Computed values

According to r2SCAN meta-GGA, Sr2GdAlO5 in Fmmm has a net magnetic moment μ of 0.0 Bohr magnetons per atom.
According to PET-MAD, on a structure that it relaxed and DFT didn't, a (1 3 1)-oriented TbCoGe$_3$ surface in #65 has a carbon adatom adsorption energy E$_{ad}$ predicted by an ML potential on its own relaxed structure of 2.74 eV, a CH$_3$ adsorption energy from relaxation with a machine-learned potential of -0.17 eV and a difference in adsorption energies (C minus CH$_3$) from geometry optimisation with a machine-learned force field of 2.91 eV.
According to r2SCAN meta-GGA, NbO in Pm-3m has a calculated density of 7.23 g cm⁻³, an E$_{compound}$ − E$_{competing}$ phases of -51 meV/atom, a cohesive energy (E$_{coh}$) of 6.85 eV per atom and a N(E$_F$) of 0.35 per eV per atom. As measured, it has a density of 7.3 g/cm³ (X-ray) and a cohesive energy of 7.3 eV per atom (heat of atomization of crystalline solid).
According to r2SCAN+rVV10, the (01-12) surface of CdGaI3 in R-3 has a surface energy of 0.2 J/m2.
At the r2SCAN level, InP (dopant: Zn, doping density: 10^16.72/cm³, growth: 800 °C at anion share 0.55) shows a decimal logarithm of the hole number density per cubic centimetre of 16.71, an acceptor level measured from the valence-band edge of 0.0331 eV, a log₁₀ of the solubility C$_{sol}$ in cm⁻³ of 19.46 and a dopant supersaturation of -0.908 eV.
According to r2SCAN meta-GGA, ThUSi in P4/nmm has a net magnetic moment μ of 0.0 Bohr magnetons per atom.
According to optB86b-vdW, BaAs$_4$O$_6$Te in #191 has a formation energy from the elements of -1.5 eV per atom.
According to r2SCAN meta-GGA, CaTiF$_6$ (calcium fluorotitanate) in #148 has a cell volume per atom of 17 Å^3/atom. Experiment gives CaTiF6 (R-3m) a volume of 16.99 Å³/atom (diffraction).
According to r2SCAN meta-GGA, ZrRhSi in #62 has a calculated density of 7.69 g cm⁻³, an E$_{compound}$ − E$_{competing}$ phases of -83 meV/atom, a cohesive energy (E$_{coh}$) of 6.43 eV per atom and a N(E$_F$) of 0.61 per eV per atom.
At the r2SCAN+rVV10 level, Zn$_3$TeSe$_2$ in #156 shows a calculated density of 5.49 g cm⁻³, an E$_{compound}$ − E$_{competing}$ phases of 27 meV/atom and a cohesive energy (E$_{coh}$) of 2.86 eV per atom.
According to a hydrogen-like model (on r2SCAN+rVV10's band mass), interstitial H in KLuSnO4 in Pnma (remark: a hydrogen-like estimate) has a donor level of interstitial hydrogen below the conduction-band minimum of 0.05 eV and a depth of the defect's deepest level from the nearer band edge of 0.05 eV.
According to LDA, the WC/HfO$_2$ (2.8 nm)/SiO$_2$ (0.4 nm) stack with 3 Zr in the cap plane, 1 N in the O plane and 2 Pt in the contact plane has a threshold voltage (Vt) of -0.103 V, a log10(J$_G$) of -4.70 A/cm², an areal carrier density in the channel of 14.1 10¹²/cm², an EWF of 4.10 eV and a work of separation of 5.26 J/m2.
According to r2SCAN energies of spin-polarised determinants, the ClV⁺ center in 3C-SiC with one side Sn, one side Ge and one back Sn atom under (−0.8, +2, 0)% strain has an energy of the S = 0 state relative to the S = 1 state of 0.091 eV.
According to r2SCAN meta-GGA, a (11$\bar{2}$0)-oriented AcAlSi surface in #187 has a work function of 3.6 eV.
According to r2SCAN meta-GGA, KSiBO$_4$ in #82 has a cell volume per atom of 12 Å^3/atom.
According to DFT (PBEsol), Tb2Mg3Ni3 in Cmmm has a cell volume per atom of 19 Å^3/atom.